GGA-PBE gives BaNd2Ti3O10 (P2_1/m) a lattice parameter a of 7.770 angstrom, a unit cell dimension b of 7.660 angstrom, a length of lattice vector c of 14.515 angstrom and a β of 97.57 °. RPBE gives pentasilver orthoperiodate (R-3c) a lattice parameter a of 6.153 angstrom and a length of lattice vector c of 33.263 angstrom. Measurements on it find a = 5.937, c = 32.147 Å (diffraction). revTPSS predicts that CaB3O3(OH)5·4H2O (P2_1/c) has a lattice parameter a of 8.346 angstrom, a unit cell dimension b of 12.267 angstrom, a length of lattice vector c of 10.700 angstrom and a β of 113.43 °. rev-vdW-DF2 gives tantalum(IV) chloride (C2/m) a lattice parameter a of 11.779 angstrom, a unit cell dimension b of 6.771 angstrom, a length of lattice vector c of 8.207 angstrom and a β of 131.75 °. As measured, it has a = 11.898, b = 6.775, c = 8.145 Å (diffraction cell quoted from ICSD 402406, on the paper's own axes). vdW-DF-cx predicts that Ag2MoI4O14 (C2/c) has a lattice parameter a of 12.315 angstrom, a unit cell dimension b of 5.630 angstrom, a length of lattice vector c of 17.315 angstrom and a β of 99.13 °. LAK gives NaIn(TeO3)2 (Pbca) a lattice parameter a of 8.486 angstrom, a unit cell dimension b of 13.801 angstrom and a length of lattice vector c of 10.655 angstrom. In the lab, it shows a = 8.265, b = 13.568, c = 10.673 Å (298 K, diffraction, on the paper's own axes). PBE+D3 gives gamma titanium monoaluminide a lattice parameter a of 2.783 angstrom and a length of lattice vector c of 4.012 angstrom. In experiments on TiAl (tetragonal P4/mmm), a = 2.831, c = 4.067 Å (phase in multiphase Ta-doped Ti-Al alloy, XRD Rietveld refinement). B3LYP gives Rb2AgVS4 (Fddd) a lattice parameter a of 5.990 angstrom, a unit cell dimension b of 13.926 angstrom and a length of lattice vector c of 24.029 angstrom. Experimentally, it has a = 5.82, b = 13.359, c = 23.184 Å (diffraction, on the paper's own axes). revTPSS gives hexagonal Laves phase TaFe2 a lattice parameter a of 4.724 angstrom and a length of lattice vector c of 7.792 angstrom. Experimentally, TaFe2 (P63/mmc) has a = 4.833, c = 7.868 Å. HSE gives RhGa3 (P4_2/mnm) a lattice parameter a of 6.483 angstrom and a length of lattice vector c of 6.577 angstrom. As measured, it has a = 6.481, c = 6.527 Å (powder XRD). B3LYP gives kesterite CZGeS a lattice parameter a of 5.446 angstrom and a length of lattice vector c of 10.713 angstrom. As measured, it has a = 5.342, c = 10.51 Å (X-ray diffraction). revPBE gives ErPt3 (Pm-3m) a lattice parameter a of 4.120 angstrom. As measured, it has a = 4.05 Å (ordered Cu3Au type). r²SCAN predicts that monticellite (calcium magnesium orthosilicate) has a lattice parameter a of 11.091 angstrom, a unit cell dimension b of 6.366 angstrom and a length of lattice vector c of 4.815 angstrom. In the lab, it shows a = 11.105, b = 6.381, c = 4.821 Å (diffraction, on the paper's own axes). RPBE gives eta-AuSn4 (Ccce) a lattice parameter a of 6.748 angstrom, a unit cell dimension b of 12.009 angstrom and a length of lattice vector c of 6.708 angstrom. In the lab, it shows a = 6.547, b = 11.757, c = 6.496 Å (X-ray diffraction, on the paper's own axes). BLYP predicts that samarium scandium oxide (Pnma) has a lattice parameter a of 5.856 angstrom, a unit cell dimension b of 8.123 angstrom and a length of lattice vector c of 5.596 angstrom. Experiment gives it a = 5.762, b = 7.967, c = 5.534 Å (diffraction, on the paper's own axes). vdW-DF2 predicts that Ni3TeO6 (R3) has a lattice parameter a of 5.264 angstrom and a length of lattice vector c of 14.215 angstrom. Measurements on it find a = 5.109, c = 13.767 Å (292 K, X-ray diffraction). optB86b-vdW gives NaSc(SeO3)2 (Pnma) a lattice parameter a of 12.671 angstrom, a unit cell dimension b of 5.532 angstrom and a length of lattice vector c of 8.166 angstrom. In experiments on it, a = 12.807, b = 5.465, c = 8.141 Å (298 K, diffraction, on the paper's own axes). AM05 predicts that CaC2-type potassium hyperoxide has a lattice parameter a of 3.926 angstrom and a length of lattice vector c of 6.679 angstrom. When KO2 (I4/mmm) is measured, a = 4.034, c = 6.699 Å (α). r2SCAN+D3 gives LBO (LBO) a lattice parameter a of 8.333 angstrom, a unit cell dimension b of 7.325 angstrom and a length of lattice vector c of 5.174 angstrom. In the lab, it shows a = 8.439, b = 7.372, c = 5.195 Å (123 K, diffraction, on the paper's own axes). BEEF-vdW predicts that rhodochrosite (manganous carbonate) (R-3c) has a lattice parameter a of 4.838 angstrom and a length of lattice vector c of 16.014 angstrom. Experiment gives MnCO3 (R-3c) a = 4.768, c = 15.635 Å (rhodochrosite, single crystal, X-ray diffraction). HSE06+D3 predicts that Li3Al2 (R-3m) has a lattice parameter a of 4.325 angstrom and a length of lattice vector c of 13.669 angstrom. When it is measured, a = 4.508, c = 14.259 Å. vdW-DF-cx gives K2Mn(SO4)2·2H2O (P-1) a lattice parameter a of 6.542 angstrom, a unit cell dimension b of 7.308 angstrom, a length of lattice vector c of 10.707 angstrom, an α of 72.79 °, a β of 74.17 ° and a lattice angle γ of 70.14 °. r2SCAN+rVV10 gives gamma-trisilicon tetranitride a lattice parameter a of 7.723 angstrom. In experiments on it, a = 7.738 Å (γ, spinel). GGA-PBE gives Ba4Ge3S9Cl2 (P6_3) a lattice parameter a of 9.991 angstrom and a length of lattice vector c of 12.224 angstrom. Measurements on Ba4Ge3S9Cl2 (P63) find a = 9.82, c = 12.054 Å (hexagonal).